PET-OMat-S (machine-learned potential) run on Ni2Ru2GeSi (space group No. 187) finished: lowest Γ-point phonon frequency excluding acoustic modes (imaginary reported as negative) = -36.45 cm-1
SevenNet-0 (machine-learned potential) run on AlPtMo6 (space group No. 200), -2% [001] uniaxial strain finished: V/N = 15.5 Å^3/atom
LDA run on CrN (chromium nitride) (space group No. 139), [110], [001] shear strain component = +2.25% (remark: doubtful) finished: density of states N(E) averaged over approximately EF ± 0.4 eV = 0.783 states/eV per atom
LAK run on TiSiO4 (titanium orthosilicate) (space group No. 3) finished: calculated minimum direct band gap = 4.640 eV
PET-OMat-S (machine-learned potential) run on GeSiO4 (space group No. 109), +2.25% [001] uniaxial strain finished: ΔE vs. the undeformed cell = 6.161 meV per atom, applied uniaxial stress (σ > 0 for tension) = 9.771 GPa
SCAN run on D022 tantalum trialuminide (space group No. 139), at p = 4 GPa finished: density of states N(E) averaged over approximately EF ± 0.2 eV = 0.119 states/eV per atom
LDA run on tetragonal perovskite barium titanate, +3% (100) biaxial strain finished: calculated minimum direct band gap = 2.212 eV; vs measured: unstrained BaTiO3 (tetragonal, P4mm): smallest direct gap = 3.05 eV (single crystal, 298 K, from k^2 extrapolation, optical absorption edge)
WC run on wurtzite boron arsenide (space group No. 186), +1% (0001) biaxial strain finished: V/N = 13.9 Å^3/atom; vs measured: unstrained BAs (F-43m): volume = 13.63 Å³/atom (diffraction)
LDA run on ReSSe (space group No. 160), lattice parameters set to WSSe values finished: density of states N(E) averaged over approximately EF ± 0.2 eV = 0.917 states/eV per atom, mean magnitude of the group velocity on the Fermi surface = 2.571 10⁵ m/s
PBEsol run on NbTaN2 (space group No. 25) finished: V/N = 10.6 Å^3/atom
Stillinger-Weber (force field) run on wurtzite cadmium sulfide (space group No. 186), +2.4% (0001) biaxial strain finished: ΔE vs. the undeformed cell = 11.87 meV per atom, ⟨σ∥⟩ (tension positive) = 3.090 GPa
PBE+D3(BJ) run on SbNbF8 (space group No. 12) (remark: doubtful) finished: lattice parameter c = 8.996 Å